DFT (PBE) run on cubic WO3 (remark: doubtful: it includes the strain energy of another functional's geometry) finished: ΔEf = -2.22 eV per atom; vs expt.: formation enthalpy = -843 kJ/mol (ReO3 type)
SCAN run on Heusler AlCu2Zr [Fm-3m, #225] finished: ΔEf = -0.46 eV per atom
DFT (PBEsol) run on Nb3TaN4 [Pm-3m] (remark: doubtful: it includes the strain energy of another functional's geometry) finished: ΔEf = -1.23 eV per atom
SCAN run on vacancy-ordered double perovskite TiRb2Cl6 finished: ΔEf = -2.12 eV per atom; vs expt.: formation enthalpy = -1778 kJ/mol (powder, 298.15 K, National Bureau of Standards evaluation of solution calorimetry and decomposition pressures)
DFT (PBEsol) run on MoZrN2 [P-3m1, #164], P-3m1 order with 8% unlike pairs finished: ΔEf = -1.01 eV per atom
r2SCAN meta-GGA run on Ba3Zr2Te7 [I4/mmm] (remark: doubtful: it includes the strain energy of another functional's geometry) finished: ΔEf = -1.46 eV per atom
PET-OMAD-S (machine-learned potential) run on LiRbH2 [P4/mmm, #123] finished: ΔEf = -0.03 eV per atom
DFT (PBE) run on Sn8S3Se5 [C2/m] finished: ΔEf = -0.42 eV per atom